Calculated properties

* C14H8Se2 (Pbca): r2SCAN+rVV10 average volume per atom 11.3 Å³ per atom; vs observed: volume 11.95 Å³/atom (293 K, diffraction)
* silicon diselenide (P2<sub>1</sub>/c, No. 14), uniaxially strained by -1% along [010]: MACE-MPA-0 (machine-learned potential) average volume per atom 28.7 Å³ per atom; vs observed: unstrained SiSe2 (Ibam): volume 28.25 Å³/atom (diffraction)
* Ni<sub>6</sub>Rh<sub>3</sub>V<sub>2</sub>Ta (C2/m, No. 12), (100) biaxial strain, ε = +1.5%: DFT (PBEsol) average volume per atom 12.3 Å³ per atom
* SrGeS<sub>2</sub>O<sub>8</sub> (R-3m, No. 166): hybrid DFT (HSE06) average volume per atom 12.5 Å³ per atom